{"compound": "GeLaNi2Sn", "space_group": "#107", "method": "PET-OMat-S (machine-learned potential)", "remark": "without LO-TO splitting", "highest phonon wavenumber at q = 0 (without LO–TO splitting) [cm^-1]": 240}
{"compound": "Mg3Zn2Se5", "space_group": "Immm", "method": "PBE+D3(BJ)", "remark": "without LO-TO splitting", "highest phonon wavenumber at q = 0 (without LO–TO splitting) [cm^-1]": 288}
{"compound": "WCo2Si", "space_group": "Fm-3m", "method": "SevenNet-l3i5 (machine-learned potential)", "remark": "without LO-TO splitting", "highest phonon wavenumber at q = 0 (without LO–TO splitting) [cm^-1]": 175}
{"compound": "Fe2MnNi9", "space_group": "#65", "method": "MEAM (force field)", "remark": "without LO-TO splitting", "highest phonon wavenumber at q = 0 (without LO–TO splitting) [cm^-1]": 306}
{"compound": "Cd2MgSe4Zn", "space_group": "#38", "system": "-3.6% axial strain along [100] at fixed cross-section", "method": "PBEsol", "remark": "without LO-TO splitting", "highest phonon wavenumber at q = 0 (without LO–TO splitting) [cm^-1]": 306}
{"compound": "GeSiN2O", "space_group": "Cc", "method": "PBEsol", "remark": "without LO-TO splitting", "highest phonon wavenumber at q = 0 (without LO–TO splitting) [cm^-1]": 982}
{"compound": "chalcopyrite Sb2SnZn", "system": "uniaxial [001] strain of +1.6%", "method": "PBEsol", "remark": "without LO-TO splitting", "highest phonon wavenumber at q = 0 (without LO–TO splitting) [cm^-1]": 200}
{"compound": "Br3Sb", "space_group": "#12", "system": "-2.4% axial strain along [100] at fixed cross-section", "method": "PBE+D3(BJ)", "remark": "without LO-TO splitting", "highest phonon wavenumber at q = 0 (without LO–TO splitting) [cm^-1]": 198}
{"compound": "CaLi2S4Zr", "space_group": "#7", "method": "SevenNet-l3i5 (machine-learned potential)", "remark": "without LO-TO splitting", "highest phonon wavenumber at q = 0 (without LO–TO splitting) [cm^-1]": 359}
{"compound": "AlAsGa2P2", "space_group": "#156", "method": "PBE", "remark": "without LO-TO splitting", "highest phonon wavenumber at q = 0 (without LO–TO splitting) [cm^-1]": 411}
{"compound": "wurtzite GaAs", "space_group": "P63mc", "system": "+1.2% uniaxial strain along [11-20]", "method": "PBE", "remark": "without LO-TO splitting", "highest phonon wavenumber at q = 0 (without LO–TO splitting) [cm^-1]": 256, "measured": "GaAs (P63mc): highest zone-centre phonon 267 cm⁻¹ (nanostructure, Raman scattering at room temperature)"}
{"compound": "PbSeTeZn", "space_group": "#160", "method": "PET-OMat-S (machine-learned potential)", "remark": "without LO-TO splitting", "highest phonon wavenumber at q = 0 (without LO–TO splitting) [cm^-1]": 161}